crystal & symmetry & case & experiment & functional & remark & result \\
\hline
AlNaSi & P4/nmm & - & volume 21.03 Å³/atom (diffraction) & PET-MAD-S 1.6 (machine-learned potential) & - & volume 20.6 Å³/atom \\
β-quartz silicon dioxide & - & uniaxial ε_[112̄0] = +1%, ε⊥ = 0 & - & non-SCC DFTB (tight binding) & - & energy relative to the unstrained cell 0.841 meV/atom; uniaxial stress, positive in tension 2.077 GPa \\
Al₃GaIn₂N₆ & Cm & - & - & PBE+D3 & - & electron effective mass 0.19 m_e \\
HgMgSeTe & R3m & - & - & DFT-PBE & doubtful: the gap is so narrow that the bands may be inverted & electron effective mass 0.04 m_e \\
hexagonal chromium disilicide & - & under uniaxial strain of -1.2% in the [0001] direction & unstrained CrSi2 (C40, P6222): hole mass 3.2 m_e (density-of-states) & DFT (r2SCAN) & - & hole mass (harmonic mean over directions) 1.140 m_e; energy relative to the unstrained cell 2.205 meV/atom; uniaxial stress, positive in tension -5.136 GPa \\
Ta₃V₂C₅ & C2/m & - & - & rVV10 & - & density of states within about 0.2 eV of the Fermi level 0.485 states/eV per atom \\
GeBiSb₃Te₇ & P3m1 & - & - & PET-OMAD-S (machine-learned potential) & doubtful: it includes the strain energy of another functional's geometry & formation energy -0.12 eV/atom \\
LaKNBr & R3m & - & - & DFT-PBEsol & - & static dielectric constant 13.2 \\